At the r2SCAN, against HSE06's band edges level, an interstitial F atom in tetragonal Ge2SiO6 (P4_2/mnm) shows a donor transition level below the conduction band minimum of 3.75 eV, an acceptor ionisation energy (EA − EV) of 1.82 eV and a distance of the deepest charge transition level from the closer band edge of 1.82 eV.
According to r²SCAN, orthorhombic Sc3SeS2 (Immm) has a density ρ of 4.14 g/cc, an energy relative to competing phases of 53 meV per atom, a cohesive energy of the solid of 5.42 eV per atom and a density of states at the Fermi level of 0.53 per eV per atom.
At the r2SCAN+rVV10 level, monoclinic Cd6Si2As5Cl5 (C2) shows a density ρ of 4.74 g/cc, an energy relative to competing phases of 30 meV per atom and a cohesive energy of the solid of 2.86 eV per atom.
At the r²SCAN level, MgAl2O4 (R3m) shows an average volume per atom of 9 Å^3/atom. In the lab, MgAl2O4 (Fd-3m) shows a volume of 9.45 Å³/atom (diffraction).
According to r2SCAN+U, orthorhombic V3PdZn4Mg24O32 (Immm) has a density ρ of 4.38 g/cc.
According to r²SCAN, adelite CaMgAsO5H has a net spin moment of 0.0 μB per atom.
According to r2SCAN+rVV10, an interstitial H atom in monoclinic Bi3In2Ba2 (C2/m) has a H-induced change in net cell magnetic moment (one atom added) of 0.00 Bohr magnetons.
According to a hydrogen-like model (on r2SCAN+rVV10's band mass), Cl on Se's site in Y7As3Se6 (C2/m) (remark: a hydrogen-like estimate) has a Cl donor ionization energy of 0.01 eV and a distance of the deepest charge transition level from the closer band edge of 0.01 eV.
At the r²SCAN level, hexagonal Al3MoHf2 (P6_3/mmc) shows a calculated bandgap of 0.0 eV.
According to r2SCAN with the RPA's correction, a neutral O vacancy in Sc6TeO12 (R-3) has a V_O formation energy (RPA-corrected) of 3.50 eV.
At the r²SCAN level, hexagonal Tm3Li4Sb2 (P-62m) shows a density ρ of 5.55 g/cc and an energy relative to competing phases of 366 meV per atom.
According to r²SCAN, tetragonal W2NdKO8 (I-4) has a density ρ of 6.53 g/cc and an energy relative to competing phases of 25 meV per atom.
According to r²SCAN, rhombohedral AlCa2SbO6(10-14) (R-3) has an E_surf of 1.6 J/m2.
According to r2SCANh, triclinic Ag23PbZnO32P7 (P1) has an average volume per atom of 14 Å^3/atom.
According to HSE06, cubic HfTh3O8 (Pm-3m) has a calculated minimum direct energy gap of 5.11 eV.
According to r²SCAN, tetragonal Sc2La2Si2B (I4/mmm) has a density ρ of 4.34 g/cc, an energy relative to competing phases of 142 meV per atom, a cohesive energy of the solid of 5.12 eV per atom and a density of states at the Fermi level of 0.45 per eV per atom.